First-principles data

When Ba2SnO4 (I4/mmm) is measured, the volume is 16.17 Å³/atom (diffraction). SevenNet-0 (machine-learned potential) gives Ba2SnO4 (Ama2) an atomic volume of 20 Å3/atom. DFT-PBEsol gives Pb<sub>5</sub>Se<sub>5</sub>S (C2/m) an atomic volume of 28 Å3/atom. DFT-r2SCAN gives Pt<sub>4</sub>BiSb<sub>3</sub>Se<sub>4</sub> (Cm) an atomic volume of 23 Å3/atom. DFT-PBEsol predicts that Ge3SnSiC3 (Cm) has an atomic volume of 15 Å3/atom.